* TaAuBr$_{6}$ (R$\bar{3}$, #148), at 8 gigapascals: hybrid DFT (HSE06) volume 24.1 Å³ per atom
* Pt$_{3}$S$_{2}$Se$_{2}$Te$_{2}$ (P3m1, #156), uniaxial strain ε = +3% along [11$\bar{2}$0]: rev-vdW-DF2 volume 21.2 Å³ per atom
* Zn$_{4}$Pt$_{4}$RhIr$_{3}$Mg$_{4}$ (P$\bar{4}$3m, #215): DFT (r2SCAN) volume 14.3 Å³ per atom
* AlCuTa (Imma, #74): DFT (PBEsol) volume 14.2 Å³ per atom
* Ba2GaO3Br (P4/nmm), at 3 GPa: DFT (r2SCAN) volume 17.9 Å³ per atom
* Al$_{4}$Sc$_{2}$InN$_{7}$ (R3m, #160): DFT (r2SCAN) volume 12.3 Å³ per atom
* C$_{4}$H$_{2}$N$_{4}$S$_{4}$ (C2/c, #15), at 6 gigapascals: PET-OMat-S+D3(BJ) (machine-learned potential) volume 11.4 Å³ per atom [experimental value: C4H2N4S4 (C2/c) at ambient pressure: volume 15.05 Å³/atom (291 K, diffraction)]
* SnC$_{9}$Si$_{2}$ (P$\bar{4}$m2, #115), uniaxial strain ε = +2.4% along [110]: DFT (r2SCAN) volume 8.8 Å³ per atom
* Y$_{2}$CI$_{2}$ (P$\bar{3}$m1, #164): rev-vdW-DF2 volume 26.7 Å³ per atom
* Nb$_{9}$AsO$_{25}$ (P4/n, #85), uniaxial strain ε = -3% along [110]: hybrid DFT (HSE06) volume 13.2 Å³ per atom
* SnPb$_{2}$STe$_{2}$ (I4/mmm, #139), at 4.5 gigapascals: DFT (r2SCAN) volume 29.3 Å³ per atom
* RuZr$_{6}$Si$_{2}$ (P$\bar{6}$2m, #189): SevenNet-l3i5 (machine-learned potential) volume 20.0 Å³ per atom
* Ti$_{3}$PbO$_{7}$ (P2$_{1}$/m, #11), uniaxial strain ε = -1.5% along [010]: GFN1-xTB (tight binding) volume 10.6 Å³ per atom
* SnPd$_{7}$ (Fm$\bar{3}$m, #225): OFR2 volume 15.2 Å³ per atom
* Hf4Co2NiPt (Pm), at 20 GPa: DFT (PBEsol) volume 14.7 Å³ per atom
* PdRh$_{6}$Co (P4/mmm, #123): PET-OMat-S (machine-learned potential) volume 13.9 Å³ per atom
* AuK$_{4}$H$_{3}$ (Fmmm, #69): DFT (PBEsol) volume 25.6 Å³ per atom
* C$_{4}$H$_{12}$I$_{2}$CuN$_{20}$ (P4nc, #104): r2SCAN+D3(BJ)-ATM volume 12.3 Å³ per atom
* Ru$_{8}$Mn$_{4}$SbAs$_{3}$ (Pm$\bar{3}$m, #221), uniaxial strain ε = -1.5% along [001]: DFT (PBEsol) volume 13.5 Å³ per atom
* AlNi$_{4}$Y$_{2}$Ge$_{3}$ (P$\bar{4}$m2, #115), uniaxial strain ε = +3% along [100]: SevenNet-0 (machine-learned potential) volume 16.1 Å³ per atom
* Ge2Bi2S5 (P-3m1): DFT (LDA) volume 21.9 Å³ per atom
* Cd$_{2}$SnPb$_{3}$S$_{6}$ (P$\bar{3}$m1, #164): MACE-MPA-0 (machine-learned potential) volume 24.5 Å³ per atom
* Ni$_{2}$Se$_{3}$ (R$\bar{3}$m, #166): rev-vdW-DF2 volume 17.3 Å³ per atom
* In4NAsSb2 (P3m1): DFT (PBEsol) volume 27.7 Å³ per atom